Calculated properties

## IrCr2SbO8 [Cmmm], +0.75% uniaxial strain parallel to [001]
CHGNet 0.3.0 (machine-learned potential) results
volume: 11.1 Å³ per atom

## LaAuCdAs2 [P3m1]
vdW-DF2 results
volume: 28.6 Å³ per atom

## C10H8BCl2N2 [P-1], external pressure of 2 GPa
rVV10 results
volume: 9.8 Å³ per atom
measured: C10H8BCl2N2 (P-1) at ambient pressure: volume = 11.18 Å³/atom (100 K, diffraction)

## carbon dioxide-V
DFT-r2SCAN results
volume: 7.6 Å³ per atom
measured: CO2 (Pa-3): volume = 14.82 Å³/atom (150 K, diffraction)

## LaTiFe2Ge2 [P-3m1]
SevenNet-l3i5 (machine-learned potential) results
volume: 17.4 Å³ per atom

## Y2CuGe6 (yttrium copper germanide) [Amm2]
DFT-PBEsol results
volume: 18.9 Å³ per atom

## Ni2In3Bi [Fmm2]
BEEF-vdW results
volume: 20.4 Å³ per atom

## Ti-V-In compound Ti4VIn3 [I4/mmm]
DFT-HSE06 results
volume: 17.7 Å³ per atom